{"formula": "orthorhombic LiSi₂N₃", "sg": "Cmc2₁", "xc": "DD-RSH-CAM", "calculated E_gap [eV]": 7.65, "experiment": "band gap = 6.4 eV (powder)"}
{"formula": "Be2TeSe", "sg": "I-42d", "xc": "HSE06+D3", "calculated E_gap [eV]": 2.82}
{"formula": "CdVO3Cl", "sg": "Pnma", "xc": "HSE06", "calculated E_gap [eV]": 4.13}
{"formula": "rhombohedral ordered Hg₀.₅Zn₀.₅Se₀.₅S₀.₅", "sg": "R3m", "xc": "HSE06", "calculated E_gap [eV]": 0.76}